Dy$_{2}$K$_{3}$Te$_{6}$Y in C2/m was studied in hybrid DFT (HSE06) (remark: 4f levels left out), where its calculated bandgap equals 1.93 eV.
C9H14BrN in P21 was studied in hybrid DFT (HSE06), where its calculated bandgap equals 5.10 eV.
F$_{6}$GeMnTl$_{2}$ in Fm$\bar{3}$m was studied in hybrid DFT (HSE06), where its calculated bandgap equals 3.44 eV.
Within hybrid DFT (HSE06), Ag$_{5}$Br$_{2}$PS$_{4}$ in Amm2 is found to have a calculated bandgap of 2.44 eV.
Within hybrid DFT (HSE06), SiTeTi in P4/nmm is found to have a calculated bandgap of 0.00 eV.
Within hybrid DFT (HSE06), Cu$_{3}$O$_{6}$P in Cmc2$_{1}$ is found to have a calculated bandgap of 2.49 eV.
Within hybrid DFT (HSE06), GaI$_{2}$Rb in R$\bar{3}$m is found to have a calculated bandgap of 3.40 eV.
Within hybrid DFT (HSE06), CmTeCl in P4/nmm is found to have a calculated bandgap of 0.78 eV.
Within DFT (r2SCAN), CuFeTi$_{4}$ in P4/mmm is found to have a calculated bandgap of 0.00 eV.
Within hybrid DFT (HSE06), Au$_{2}$K$_{2}$S$_{4}$Sn in P$\bar{1}$ is found to have a calculated bandgap of 2.67 eV. As measured, Au2K2S4Sn (P-1) has a band gap of 2.75 eV (triclinic).
Within hybrid DFT (HSE06), K2RaSnTe4 in I-42m is found to have a calculated bandgap of 1.57 eV.
Ho$_{5}$Sb$_{3}$ in P6$_{3}$/mcm was studied in r²SCAN+rVV10 (remark: 4f levels left out), where its calculated bandgap equals 0.00 eV.
HgS$_{4}$Sb$_{2}$ in C2/m was studied in hybrid DFT (HSE06), where its calculated bandgap equals 1.79 eV.
Within hybrid DFT (HSE06), Sc2ZrTe4 in C2/m is found to have a calculated bandgap of 0.00 eV.
Within r²SCAN+U+rVV10, W2O2Te3Se4Cl8 in Cc is found to have a calculated bandgap of 1.04 eV.
BiNaO$_{8}$S$_{2}$ in P2$_{1}$/m was studied in hybrid DFT (HSE06), where its calculated bandgap equals 5.85 eV.
Ca$_{2}$Cu$_{9}$La in R$\bar{3}$m was studied in DFT (r2SCAN), where its calculated bandgap equals 0.00 eV.
Within DFT (r2SCAN), HfPd$_{2}$Zn$_{2}$ in C2/c is found to have a calculated bandgap of 0.00 eV.
ordered VBr$_{1.5}$Cl$_{1.5}$ in P1 was studied in hybrid DFT (HSE06), where its calculated bandgap equals 2.79 eV.
ZrPdGa2 in Cmcm was studied in DFT (r2SCAN), where its calculated bandgap equals 0.00 eV.
Within DFT (r2SCAN), Al$_{4}$Ba$_{2}$GaZn$_{3}$ in P$\bar{4}$m2 is found to have a calculated bandgap of 0.00 eV.
F$_{6}$KNb in P4$_{2}$/mcm was studied in hybrid DFT (HSE06), where its calculated bandgap equals 7.59 eV.
Within hybrid DFT (HSE06), olivine LiNiO$_{4}$P is found to have a calculated bandgap of 5.52 eV. In experiments on it, the optical gap is 5.1 eV (powder, main absorption edge in diffuse reflectance).
Within DFT (r2SCAN), CdLa$_{2}$O$_{6}$Pt in P2$_{1}$/c is found to have a calculated bandgap of 2.08 eV.